A sheet of SiSSe was studied in GGA-PBE (remark: doubtful), where its CBM depth below vacuum equals 5.32 eV.

The (100) surface of orthorhombic GaAlO₃ in Pmn2₁, #31 (film thickness 10.7 Å) was studied in HSEsol (remark: doubtful: the cells may differ in a second way, such as a distortion that only some of them made, so their differences needn't come from the stated change), where its CBM depth below vacuum equals 4.04 eV.

Within LDA, the (110) surface of zinc-blende SiGe in F-43m (7.8 Å film, hydrogen-capped) is found to have a CBM depth below vacuum of 3.33 eV.

Within GGA-PBEsol, the (010) surface of Cd3SSeTe in Cm (6.5 Å film) is found to have a CBM depth below vacuum of 4.01 eV.

The (101) surface of tetragonal KAlTe₂ in I4/mcm, #140 (film thickness 10.7 Å) was studied in GGA-PBEsol, where its CBM depth below vacuum equals 2.89 eV.

The (010) surface of monoclinic CdZn₂SSe₂ in Cm, #8 (film thickness 6.1 Å) was studied in LDA, where its CBM depth below vacuum equals 4.29 eV.

As measured, SiO2 (amorphous) has an electron affinity of 0.9 eV (298 K). Within PBE+D4, the (001) surface of stishovite (SiO2) in P42/mnm (6.7 Å film) is found to have a CBM depth below vacuum of 4.69 eV.

A sheet of InGaS2 in P3m1 (2 layers) was studied in HSE06@PBE, where its CBM depth below vacuum equals 4.39 eV.

In the lab, PbS (Fm-3m) shows an electron affinity of 4.6 eV (300 K). The (001) surface of galena (PbS) (film thickness 15.1 Å) was studied in r²SCAN+rVV10, where its CBM depth below vacuum equals 3.39 eV.

Within GGA-PBEsol, the (001) surface of villiaumite (NaF) (film thickness 9.3 Å) is found to have a CBM depth below vacuum of 1.06 eV.

Within PBE+D3(BJ), a 2D slab of trigonal Ga₂TeSe in P3m1, #156 (1L) (remark: doubtful) is found to have a CBM depth below vacuum of 4.16 eV.

The (100) surface of orthorhombic Ge₂Si in Imma, #74 (H-terminated 5.9 Å slab) was studied in revPBE, where its CBM depth below vacuum equals 3.02 eV.

Within HSE06@PBE, the (100) surface of Ga3Al2P4As in Imm2 (7.9 Å film) is found to have a CBM depth below vacuum of 3.86 eV.

The (11-20) surface of rhombohedral CdHgSTe in R3m, #160 (film thickness 8.7 Å) was studied in r²SCAN, where its CBM depth below vacuum equals 4.33 eV.

The (11-20) surface of trigonal Ga₂NP in P3m1, #156 (film thickness 5.3 Å) was studied in LDA, where its CBM depth below vacuum equals 4.74 eV.

The (110) surface of tetragonal YSc₄N₅ in I4/m, #87 (film thickness 10.2 Å) was studied in LAK, where its CBM depth below vacuum equals 3.11 eV.

Within PBE0@PBE, a sheet of Sn2SeS3 in P-3m1 (1 layer) is found to have a CBM depth below vacuum of 4.68 eV.

In the lab, SnS2 (P-3m1) shows an electron affinity of 4.16 eV (single crystal, 300 K, slight surface contamination, possible band bending, XPS and IPES). A sheet of 4H-SnS2 in P63mc (4 layers) was studied in PBE+D3(BJ) (remark: doubtful), where its CBM depth below vacuum equals 5.33 eV.

Within PBE+D3(BJ), the (100) surface of NaAg2SbS4 in I-42m (9.1 Å film) is found to have a CBM depth below vacuum of 4.25 eV.

The (010) surface of monoclinic GaAlAs₂ in Cm, #8 (film thickness 4.0 Å) was studied in r²SCAN, where its CBM depth below vacuum equals 3.65 eV.

A (100)-cut slab of Cs₂NF (thickness: approx. 7 Å, indexing: ordered cell) was studied in GGA-PBEsol, where its CBM depth below vacuum equals 3.43 eV.

Within r²SCAN+D3(BJ), a sheet of MgZnCl4 in C2/m (2 layers) is found to have a CBM depth below vacuum of 3.09 eV.

Within HSE06, the (11-20) surface of SnSi3C4 in P3m1 (8.0 Å film) is found to have a CBM depth below vacuum of 4.24 eV.

Within GGA-PBEsol, the (11-20) surface of trigonal GaAlP₂ in P3m1, #156 (film thickness 5.8 Å) is found to have a CBM depth below vacuum of 4.66 eV.

The (11-20) surface of HgZnTe2 in R3m (6.7 Å film) was studied in GGA-PBEsol, where its CBM depth below vacuum equals 3.98 eV.

Within LDA, the (100) surface of tetragonal Ga₃P₂As in I-4m2, #119 (film thickness 3.9 Å) is found to have a CBM depth below vacuum of 3.85 eV.

The (11-20) surface of trigonal Cd₂SeTe in P3m1, #156 (film thickness 8.9 Å) was studied in LDA, where its CBM depth below vacuum equals 4.43 eV.

Within PBE+D3(BJ), a 2D slab of hexagonal InS in P6₃/mmc, #194 (3-layer-thick film) is found to have a CBM depth below vacuum of 4.82 eV.

Within GGA-PBEsol, the (11-20) surface of LiInO2 in R-3m (7.9 Å film) is found to have a CBM depth below vacuum of 3.93 eV.

The (100) surface of tetragonal BaPbSn₂O₆ in I-42m, #121 (film thickness 11.7 Å) was studied in GGA-PBE, where its CBM depth below vacuum equals 4.90 eV.

Zinc substituting for mercury (site 2 of 2) in a sheet of Hg₆Si₂O₇ (8.33% Zn substitution) was studied in PBE+D3(BJ), where its CBM depth below vacuum equals 3.67 eV.

Experimentally, MoTe2 (P63/mmc) has an electron affinity of 4.14 eV (film, 5.6 nm, UPS valence edge combined with the Tauc gap). Within vdW-DF-cx, a 2D slab of 2H-MoTe₂ (2-layer-thick film) is found to have a CBM depth below vacuum of 3.82 eV.